Calculated properties

We ran r²SCAN on triclinic ScSeS [No. 2] and found that its modulus of elasticity in shear is 33 GPa and its modulus of elasticity in tension is 82 GPa. When orthorhombic perovskite bismuth indate [No. 33] is calculated with HSE, the ΔEf is -1.3 eV atom⁻¹. We ran r²SCAN on the (021) face of monoclinic Ga8Ge2O15 [No. 12] (remark: perhaps lowered by a distortion) and found that its surface energy is 0.6 J/m^2. When monoclinic NH4In4IBr4 [No. 11] is calculated with r²SCAN+rVV10, the total magnetic moment per atom is 0.0 μB/atom. When La7Mo7O30 [R3] is calculated with r²SCAN+U, the bulk modulus B0 is 104 GPa. We ran r²SCANh on orthorhombic zinc zirconium titanium nitride (Zn3ZrTi2N6) [No. 36] and found that its theoretical minimum direct band gap is 2.63 eV, its theoretical band gap with SOC is 2.27 eV, its density ρ is 5.80 g/cc and its energy relative to competing phases is 46 meV atom⁻¹. Measurements on ZnO (P63mc) find a volume of 11.90 Å³/atom (298 K, diffraction). When B3 zinc(II) oxide is calculated with HSE, the atomic volume is 12 A^3/atom. When cubic Laves phase Be2Cu is calculated with r²SCAN+rVV10, the total magnetic moment per atom is 0.0 μB/atom. We ran r²SCAN on rhombohedral lutetium platinum telluride (Lu2PtTe) [No. 166] and found that its atomic volume is 26 A^3/atom. We ran r²SCAN on the (0001) face of trigonal magnesium tin antimonide (Mg6Sn2Sb) [No. 164] and found that its work function Φ is 2.7 eV. When rhombohedral BiPo5Te4 [No. 166] is calculated with r²SCAN+rVV10, the ΔEf is 0.0 eV atom⁻¹. When rhombohedral yttrium scandium selenide (Y2Sc3Se5) [No. 166] is calculated with anisotropic Eliashberg theory in r²SCAN, the anisotropic Eliashberg Tc (r2SCAN) is 9.0 K. We ran perturbation theory (r²SCAN) on rhombohedral SnSb2Te4 [No. 166] (temperature: 600, bands: hse06, carriers: holes, doping: 19) and found that its ε∞ used in AMSET is 41.1. We ran r²SCAN on orthorhombic intermetallic CrPd [No. 63] and found that its atomic volume is 15 A^3/atom. We ran r²SCAN on monoclinic strontium gallium oxide (Sr5Ga6O14) [No. 14] and found that its total magnetic moment per atom is 0.0 μB/atom. When orthorhombic sodium thallium palladium selenide (Na3TlPd10Se12) [No. 38] is calculated with HSE, the energy relative to competing phases is 20 meV atom⁻¹. We ran HSE on Si2ON2 [Pbcn] and found that its theoretical energy band gap is 6.7 eV. When cubic intermetallic Mg4TlPb3 [No. 229] is calculated with r²SCAN, the ΔEf is -0.1 eV atom⁻¹. When rhombohedral intermetallic Rb8AuIn11 [No. 167] is calculated with r²SCAN, the clamped-ion permittivity ε∞ computed with the r2SCAN functional is 9.79. We ran PBEsol against the same mixture relaxed again on hexagonal intermetallic Mg6AgZn3 [No. 186] (compare: mixture) and found that its PBEsol decomposition energy ΔE_decomp (compound minus competing-phase mixture) is 46 meV atom⁻¹. We ran HSE on tetragonal Ag6SiO8S [No. 141] and found that its theoretical energy band gap is 0.9 eV. When monoclinic lanthanum scandium telluride (LaSc3Te6) [No. 12] is calculated with HSE, the total magnetic moment per atom is 0.0 μB/atom. We ran HSE on FeN [P63mc] and found that its theoretical minimum direct band gap is 2.42 eV. We ran r²SCAN+rVV10 on the (10-2) face of monoclinic thallium iodide (TlI2) [No. 14] and found that its surface energy is 0.2 J/m^2.